When BaCr2As2 in I4/mmm is calculated with r²SCAN, the mass density is 5.75 g/cm³, the energy relative to competing phases is -62 meV atom⁻¹, the cohesive energy is 3.69 eV/atom and the density of states at the Fermi level is 0.56 per eV per atom.
We ran r2SCAN+U on LiMgZnCoMn$_2$O$_8$ in Cmc2$_1$ (remark: the magnetic order is undecided) and found that its magnetic moment per atom is 0.43 μB per atom.
When Ti$_2$SeS$_2$ in C2/m is calculated with HSE06+D3 (remark: the magnetic order is undecided), the max. atomic moment is 0.46 μB, the magnetisation μ$_{0M}$ is 0.01 T and the min(E$_{non}$-FM) − E$_{FM}$ is -12 meV per magnetic atom.
When SrMnO$_2$(SO$_4$) in P2$_1$/c is calculated with r2SCAN+U, the heat of formation is -2.24 eV/atom.
We ran r2SCAN+rVV10 on InZrSbO$_6$ in P2$_1$ and found that its heat of formation is -2.42 eV/atom.
When WMn$_2$B$_4$ in Immm is calculated with r²SCAN, the magnetic moment per atom is 0.60 μB per atom.
We ran r²SCAN on the (103) surface of FePd6Au in I41/amd and found that its specific surface energy is 1.53 J m⁻².
When the (001) surface plane of CoRhGe in Cmcm is calculated with r²SCAN, the work function Φ is 4.41 eV.
When the (001) surface plane of Li$_5$BeMn$_2$N$_3$S in Pc is calculated with r²SCAN (remark: may be polar), the specific surface energy is 0.90 J m⁻².
We ran r2SCAN+DMFT at 600 K with a fixed double counting, paramagnetic on Ti3Mn3Si2As in P-62m (double counting: fixed, bands: r2scan, kelvin: 600) and found that its gap in the paramagnetic DMFT spectral function is 0.0 eV, its largest screened local moment along one axis from paramagnetic DMFT is 1.10 μB and its largest instantaneous local magnetic moment along one axis from DMFT is 2.26 μB.
When Na$_2$Ta$_4$O$_{11}$ in R$\bar{3}$c is calculated with r2SCANh, the magnetic moment per atom is 0.00 μB per atom.
When Hf$_2$Ni$_9$Ge in P4/mmm is calculated with r²SCAN, the heat of formation is -0.40 eV/atom.
We ran r²SCAN on Sr$_3$Fe$_3$N$_5$ in P$\bar{1}$ and found that its heat of formation is -0.65 eV/atom.
We ran r2SCAN+DMFT at 600 K with a fixed double counting on La$_2$MnRuP$_2$O$_2$ in P$\bar{4}$m2 (double counting: fixed, bands: r2scan, kelvin: 600) and found that its DMFT magnetic-ion character of the band-edge states (lesser of the two edge values, 0 if there is no gap or a broad band defines it) is 0.00 %.
When the (001) surface plane of MgReO$_3$ in P$\bar{1}$ is calculated with r²SCAN, the ionization potential (IP) is 3.09 eV.
When the (11-22) surface of Ca4Mg3H14 in P-62m is calculated with r²SCAN, the specific surface energy is 0.69 J m⁻².
When MgZrSnO4 in C2/m is calculated with r2SCAN+rVV10, the mass density is 4.98 g/cm³, the energy relative to competing phases is 125 meV atom⁻¹ and the cohesive energy is 6.02 eV/atom.
When CaYFe2Ge2Si2 in Amm2 is calculated with r²SCAN, the heat of formation is -0.48 eV/atom.
We ran r2SCAN+rVV10 on CsSrBSe$_3$ in P2$_1$3 (no spin) and found that its heat of formation is -1.28 eV/atom.
We ran r2SCAN+rVV10 on Mg2MoSe3 in P-1 and found that its calculated energy band gap is 1.57 eV.
We ran r²SCAN on AlSbF$_8$ in C2/m and found that its heat of formation is -2.96 eV/atom.
When Th$_3$Pt$_4$Sb$_4$ in P$\bar{4}$3m is calculated with HSE06, the calculated direct gap E$_g$^dir is 1.21 eV.
When Cu$_2$NbO$_3$ in P$\bar{1}$ is calculated with r²SCAN, the heat of formation is -1.77 eV/atom.
We ran r²SCAN on Mg5(BO3)3F in Pnma and found that its bulk modulus is 133 GPa.
We ran r2SCAN+rVV10 on BiGeS$_4$ in P2/c and found that its atomic volume is 25.5 A^3/atom.
When AgSi$_3$As$_5$ in P2$_1$/c is calculated with r2SCAN+rVV10, the atomic volume is 22.4 A^3/atom.
When HfCu2 in Imma (no spin) is calculated with r²SCAN, the mass density is 11.43 g/cm³, the cohesive energy is 4.86 eV/atom and the density of states at the Fermi level is 0.465 per eV per atom.
We ran r²SCAN on CaMo$_3$N$_5$ in Pma2 (no spin) and found that its heat of formation is -0.69 eV/atom.
We ran r2SCAN+rVV10 on Sb2B3N3TeI in P321 and found that its mass density is 4.46 g/cm³, its energy relative to competing phases is 31 meV atom⁻¹ and its cohesive energy is 5.18 eV/atom.
When BaMn3S4 in I-42d is calculated with r²SCAN, the heat of formation is -1.41 eV/atom.
We ran r²SCAN on CaZnHf$_2$N$_4$ in Cm and found that its calculated energy band gap is 1.22 eV.
We ran PBEsol on MAX-phase chromium aluminium carbide and found that its bulk modulus is 203 GPa. Experiment gives Cr2AlC (P63/mmc) a bulk modulus of 138 GPa (polycrystal, ultrasonic speeds of sound).